Simulation summary

r2SCAN predicts that monoclinic Pt₂Ba₃O₇ [#9] (remark: the magnetic order is undecided) has a net magnetic moment μ of 0.08 Bohr magnetons per atom.
Boltzmann equation in r2SCAN predicts that rock-salt strontium polonide has a relative coherence contribution to the lattice thermal conductivity at room temperature (BTE, r2SCAN) of 0.58 %, a κph anisotropy ratio (max/min, 300 K, r2SCAN-BTE) of 1.00, a smallest eigenvalue of the κL tensor at room temperature (r2SCAN-BTE) of 6.29 W/m·K, a mean relative spectral width of the phonon modes at room temperature from Boltzmann transport theory at the r²SCAN level of 1.25 %, a BTE-calculated mean phonon thermal conductivity κph at room temperature using the r²SCAN functional of 6.29 W/m·K and a r2SCAN orientationally averaged lattice thermal conductivity κ_lat for 50 nm grains at room temperature of 3.3 W/m·K.
r2SCAN gives monoclinic Al₂Si₂O₇ [#12] a bulk modulus B0 of 195 GPa.
r2SCAN gives rhombohedral ordered Ge₀.₁₂₅Si₀.₈₇₅ [#166] an εs of 12.0.
r2SCAN+rVV10 predicts that the (0001) facet of hexagonal InY₂ [#194] has an E_vac − EF of 2.88 eV.
Meep, on r2SCAN+U with the gap of HSE06 gives triclinic Ni₃ZnB₄O₁₀ [#1] a polarization extinction ratio (PER) of the wire grid at 365 nm of 0.0 dB and a wire-grid transmittance T at λ = 365 nm of 96 %.
In experiments on BeSe (F-43m), the smallest direct gap is 5.5 eV (zincblende, direct gap at zone centre) and the density is 4.32 g/cm³ (zincblende, calculated density). HSE06 predicts that zinc-blende BeSe [F-43m] has a computed lowest direct bandgap of 5.43 eV, a mass per unit volume of 4.28 g/cc and a decomposition energy ΔEd (compound minus competing phases) of -939 meV atom⁻¹.
When CaV2O(PO4)2 (Pnma) is measured, the volume is 11.91 Å³/atom (diffraction). r2SCAN+U predicts that CaV2O(PO4)2 [Pnma] has an average volume per atom of 12.0 A^3/atom.
r2SCAN gives rhombohedral Ti₂MnZnO₆ [#146] an E_form of -2.74 eV/atom.
G₀W₀@r2SCAN predicts that rhombohedral Sr₄Se₃ [#166] has a G0W0/r2SCAN relative band narrowing at EF of -8 %, a width of the occupied bands in r²SCAN-based single-shot GW of 1.95 eV and a G_0W_0(r²SCAN) QP spectral weight Z at the Fermi energy of 0.616.
HSE06 predicts that monoclinic rubidium tellurite [#12] has a computed band-gap energy of 4.84 eV.
r2SCAN+rVV10 predicts that monoclinic Sn₃HgSbP [#11] has an average volume per atom of 27.0 A^3/atom.
linear response in r2SCAN gives tetragonal In₂Ca₄N [#141] an electron-phonon mass enhancement parameter λ of 0.22.
r2SCAN gives the (130) surface of Zr3AuS [Cmcm] an E_vac − EF of 3.82 eV.
linear response in r2SCAN gives hexagonal NbTiB₄ [#191] an electron-phonon mass enhancement parameter λ of 0.31.
In the lab, Fe0.6Ni0.4 (alloy, Fm-3m) shows an ordered moment of 2.44 μB (polycrystal, for Fe, 298 K, disordered, neutron scattering). In the lab, Fe0.6Ni0.4 (alloy, L1_0, P4/mmm) shows a saturation magnetisation of 1.847 T (film, partially ordered, alternate monolayer deposition). r2SCAN predicts that tetragonal Ni₂Fe₃ [#123] has a max. atomic moment of 2.94 μ_B, a saturation magnetization of 2.01 T, an absolute value of the spin polarization at EF of 59 % and an energy by which FM order is favored over the best competing order of 24 meV per magnetic atom.
r2SCAN gives orthorhombic Pd₂Sr₃P₃ [#63] an E_form of -1.12 eV/atom.
r2SCAN predicts that Y5AsS4 [I4/m] has a mass per unit volume of 4.92 g/cc, a decomposition energy ΔEd (compound minus competing phases) of 0 meV atom⁻¹, a cohesion energy of 5.71 eV/atom and an electronic density of states at the Fermi level N(EF) of 0.42 per eV per atom.
r2SCAN+rVV10 predicts that rhombohedral Ag₃Rb₃As₂ [#166] has a bulk modulus B0 of 26 GPa.
r2SCAN predicts that trigonal In₃Te₂ [#164] has an E_form of -0.24 eV/atom.
r2SCAN+U+rVV10 gives A-site-ordered perovskite Sn₄Cu₃SrO₁₂ a net magnetic moment μ of 0.15 Bohr magnetons per atom.
r2SCAN predicts that orthorhombic HgCu₂Nd₂ [#65] has a width of the hyperbolic energy window of 0.00 eV, a chroma C* of 11, a CIELAB lightness of 78, an a* (+ red, − green) of 3, a yellowness (b*) of 11 and a lowest of the three principal plasma energies of 3.58 eV.
HSE06 gives monoclinic CdAg₂SiSe₂S₂ [#5] a computed lowest direct bandgap of 1.85 eV.
phonons alone in r2SCAN, at 300 K predicts that monoclinic Pd₃Te₄ [#12] has a r2SCAN electron mean free path at room temperature of 5.4 nm.
r2SCAN predicts that the (210) facet of C15 Co₂Zr [#227] has a specific surface energy of 2.38 J/m².
r2SCAN, with independent particles gives cubic TiAg₃Se₄ [#215] a thin-film extinction coefficient (k) at λ = 193 nm of 0.98 and a real part of the film's complex refractive index at 193 nm of 1.87.
MS2 predicts that D019 Mg₀.₂₅Cd₀.₇₅ has a mass per unit volume of 7.32 g/cc and an electronic density of states at the Fermi level N(EF) of 0.34 per eV per atom.
r2SCAN+rVV10 predicts that the (001) facet of tetragonal In₂SbTe [#123] has a specific surface energy of 0.43 J/m².
r2SCAN+rVV10, with independent particles predicts that Sc4AsTe3 [P63/mmc] (gap: HSE06) has a thickness giving an optical density (OD) of 3 at a wavelength of 193 nm of 53 nm, a real part of the film's complex refractive index at 193 nm of 1.92 and a thin-film extinction coefficient (k) at λ = 193 nm of 2.01.
derived from AMSET without the carriers' screening of phonons (r2SCAN's bands fitted to HSE06's, with spin-orbit coupling), and from the phonons' Boltzmann equation (r2SCAN+rVV10) gives orthorhombic Cd₂MgSe₃ [#44] a dimensionless figure of merit at 600 K, optimized over hole concentration, with the phonon thermal conductivity scaled from 300 K of 0.193.
HSE06 with independent particles, at long wavelengths predicts that orthorhombic strontium diazide [#70] (wavelength: 589) has a n(0) (HSE06, IPA) of 1.84 and a static birefringence Δn (HSE06, IPA) of 0.582.
r2SCAN predicts that the (100) surface of ScRhGe [Pnma] has a specific surface energy of 1.82 J/m².